DFT results

With r²SCAN and r²SCAN+rVV10, we obtain for lithium formate monohydrate (CH₃LiO₃) a n (E ∥ a) of 1.509, an index of refraction for b-polarized light of 1.378 and an index of refraction for c-polarized light of 1.537.
Calculations on defect chalcopyrite ZnGa₂Te₄ (space group I4̄, tetragonal) with r2SCAN yield an ordinary refractive index of 3.004 and an index of refraction for c-polarized light of 3.028.
Calculations on BaSrMgP₂ (space group Cmc2₁, orthorhombic) with r²SCAN and r²SCAN+rVV10 yield a n (E ∥ a) of 2.743, an index of refraction for b-polarized light of 2.661 and an index of refraction for c-polarized light of 2.737.
Calculations on AgAuF₆ (space group P312, trigonal) with r2SCAN yield an ordinary refractive index of 2.844 and an index of refraction for c-polarized light of 3.480.
Calculations on AsS5F (space group P1) with r²SCAN and r²SCAN+rVV10 yield a n for E ∥ (θ = 5° from z, φ = −140° from x) of 2.018, a n for E ∥ (θ = 85° from z, φ = 59° from x) of 2.352 and a n for E ∥ (θ = 88° from z, φ = −31° from x) of 2.565.
With r2SCAN, we obtain for Bi₁₄WO₂₄ (space group P1, triclinic) a n for E ∥ (θ = 77° from z, φ = 84° from x) of 2.256, a n for E ∥ (θ = 88° from z, φ = −7° from x) of 2.260 and a n for E ∥ (θ = 13° from z, φ = −104° from x) of 2.279.
Calculations on SrLaPSe (space group R3m, rhombohedral) with r2SCAN yield an ordinary refractive index of 2.769 and an index of refraction for c-polarized light of 2.596.
Calculations on Zn₂(SeO₄)(TeO₃) (space group P2₁, monoclinic) with r2SCAN yield an index of refraction for b-polarized light of 1.841, a n for E ∥ (θ = 47° from z, φ = 180° from x) of 1.851 and a n for E ∥ (θ = 43° from z, φ = 0° from x) of 1.915.
With r2SCAN, we obtain for KMgP₃O₉ (space group P6̄c2, hexagonal) an ordinary refractive index of 1.536 and an index of refraction for c-polarized light of 1.522.
Calculations on TiNb2O7 (space group Cm) with r2SCAN yield a n for E ∥ (θ = 67° from z, φ = 180° from x) of 2.253, an index of refraction for b-polarized light of 2.310 and a n for E ∥ (θ = 23° from z, φ = 0° from x) of 2.343. Experimentally, TiNb2O7 (alloy, C2/m) has a refractive index of 2.37 (at 589 nm, spectroscopic ellipsometry).
Calculations on Ag₂AlBSe₄ (space group I4̄, tetragonal) with r2SCAN yield an ordinary refractive index of 2.680 and an index of refraction for c-polarized light of 2.587.
Calculations on Ba₃GeO₅ (space group R3m, rhombohedral) with r2SCAN yield an ordinary refractive index of 1.841 and an index of refraction for c-polarized light of 1.828. When Ba3GeO5 (tetragonal) is measured, the refractive index is 1.9 (at 589 nm, least principal value) and the refractive index is 1.91 (at 589 nm, greatest principal value).
With r2SCAN, we obtain for Al2GeTe (space group I-42d) an ordinary refractive index of 3.174 and an index of refraction for c-polarized light of 3.151.
Calculations on Ag₂CdSiSe₃S (space group Cm, monoclinic) with r2SCAN yield a n for E ∥ (θ = 70° from z, φ = 180° from x) of 2.573, an index of refraction for b-polarized light of 2.630 and a n for E ∥ (θ = 20° from z, φ = 0° from x) of 2.643.
With r2SCAN, we obtain for ZnGeAsP (space group Cc, monoclinic) a n for E ∥ (θ = 70° from z, φ = 0° from x) of 3.409, an index of refraction for b-polarized light of 3.424 and a n for E ∥ (θ = 20° from z, φ = 180° from x) of 3.478.
Calculations on ZnBeTe₂ (space group I4̄2d, tetragonal) with r2SCAN yield an ordinary refractive index of 2.731 and an index of refraction for c-polarized light of 2.699.